An ultrathin sheet of Ge1 Sb4 Sn1 Te8 (space group C2/m, no. 12) (2 layers) was studied in LAK, where its calculated E<sub>g</sub> equals 0.4 eV.
Within HSE06@PBE, Ge1 N4 Sn2 (space group Pm, no. 6) is found to have a calculated E<sub>g</sub> of 1.7 eV.
Ge1 Hf1 Te4 (space group Cmc2<sub>1</sub>, no. 36) was studied in DFT-PBE, where its calculated E<sub>g</sub> equals 0.4 eV. When it is measured, the optical gap is 0.6 eV (assuming an indirect gap, at room temperature, from a Tauc plot of absorption).
The (11-20) surface of NbAlN2 (space group P-3m1) (5.8 Å film) was studied in DFT-r2SCAN (remark: doubtful: so small a gap may close between the k-points), where its calculated E<sub>g</sub> equals 0.1 eV.
Within LDA (VWN), the (1 1 0) facet of In1 Te1 (space group C2/m, no. 12) (16.6 Å film) (remark: doubtful: the gap is so narrow that the bands may be crossed or inverted) is found to have a calculated E<sub>g</sub> of 0.1 eV. Experimentally, bulk In1 Te1 (tetragonal TlSe-type, I4/mcm) has a band gap of 0.4 eV (77 K, scanning tunnelling spectroscopy).
Within PW91, the (1 0 1) facet of Hf1 O4 Ta1 (space group P4/mmm, no. 123) (8.6 Å film) is found to have a calculated E<sub>g</sub> of 0.0 eV.
The (11-20) surface of InGaO3 (space group R3c) (10.5 Å film) was studied in HSE06@PBE, where its calculated E<sub>g</sub> equals 2.9 eV. Experimentally, bulk InGaO3 (β-Ga2O3 type, C2/m) has a band gap of 3.3 eV (approximate).
The (1 0 0) facet of rutile TiO<sub>2</sub> (space group P4<sub>2</sub>/mnm, no. 136) (4.6 Å film) was studied in DFT-HSE06, where its calculated E<sub>g</sub> equals 4.8 eV. As measured, bulk TiO2 (rutile, P42/mnm) has a band gap of 3.01 eV.
Within PBE0@PBE, a sheet of YOI (space group P4/nmm) (1 layer) is found to have a calculated E<sub>g</sub> of 5.3 eV.
Within DFT-PBEsol, the (11-20) facet of Al1 C2 V1 (space group P6<sub>3</sub>mc, no. 186) (4.9 Å film) is found to have a calculated E<sub>g</sub> of 0.4 eV.
The (1 1 0) facet of double perovskite Ba<sub>2</sub>ZnMoO<sub>6</sub> (11.6 Å film) was studied in DFT-PBE, where its calculated E<sub>g</sub> equals 2.0 eV.
The (0 1 0) facet of Ag1 Co2 Na1 O4 (space group C2/m, no. 12) (5.7 Å film) was studied in DFT-HSE06 (remark: doubtful: the step to a band edge, which was taken from another method's bands, may not hold here), where its calculated E<sub>g</sub> equals 2.5 eV.
An ultrathin sheet of Ge1 S1 Sb2 Te3 (space group R3m, no. 160) (1 layer) was studied in DFT-HSE06, where its calculated E<sub>g</sub> equals 0.4 eV.
The (0001) surface of alpha-quartz GeO2 (space group P3221) (7.6 Å film) was studied in DFT-HSE06, where its calculated E<sub>g</sub> equals 4.4 eV. In experiments on bulk GeO2 (hexagonal, quartz type, P3121), the band gap is 6.6 eV.
The (1 1 1) facet of In3 Lu1 (space group Pm-3m, no. 221) (5.2 Å film) was studied in DFT-PBEsol, where its calculated E<sub>g</sub> equals 0.0 eV. In experiments on bulk In3 Lu1 (AuCu3 type, Pm-3m), the band gap is 0 eV (a metal, no gap).
Bi1 I6 Sb1 (space group P312, no. 149) was studied in HSE06@PBE, where its calculated E<sub>g</sub> equals 2.5 eV.
The (100) surface of HfTiO4 (space group I-4m2) (5.8 Å film) was studied in HSEsol, where its calculated E<sub>g</sub> equals 4.1 eV. In the lab, HfTiO4 (orthorhombic, Pbcn) shows an optical gap of 3.42 eV (film, annealed, indirect allowed transition, XPS Hf:Ti 0.38:0.62, optical absorption).
Within DFT-HSE06, wurtzite CdO (space group P63mc) is found to have a calculated E<sub>g</sub> of 1.1 eV. In the lab, CdO (Fm-3m) shows an optical gap of 2.3 eV (direct).
The (1 1 0) facet of cubic ZnS (9.6 Å film) was studied in HSE06@PBE, where its calculated E<sub>g</sub> equals 3.4 eV. Experiment gives bulk ZnS (zinc blende, F-43m) a band gap of 3.68 eV (direct, bulk).
Within DFT-r2SCAN, the (10-10) facet of Ge1 Pd1 Ti1 (space group P-62m, no. 189) (13.2 Å film) is found to have a calculated E<sub>g</sub> of 0.0 eV.
Within PBE0@PBE, a sheet of Sb2S2BrI (space group Pmn21) (2 layers) (remark: doubtful: the step to a band edge, which was taken from another method's bands, may not hold here) is found to have a calculated E<sub>g</sub> of 3.0 eV.
Within HSE06@PBE, the (0 0 1) facet of bridgmanite (MgSiO<sub>3</sub>) (7.1 Å film) is found to have a calculated E<sub>g</sub> of 5.3 eV. Experiment gives bulk MgSiO3 (enstatite, Pbca) a band gap of 8.8 eV (300 K, normal-incidence specular reflectance).
Within HSE06@PBE, the (11-20) facet of Cd2 Se1 Te1 (space group P3m1, no. 156) (13.3 Å film) is found to have a calculated E<sub>g</sub> of 1.8 eV.
Cu2O (space group Pn-3m) was studied in PBE+D3, where its calculated E<sub>g</sub> equals 0.6 eV. Measurements on Cu2O (Pn-3m) find a band gap of 2.0 eV (cuprite).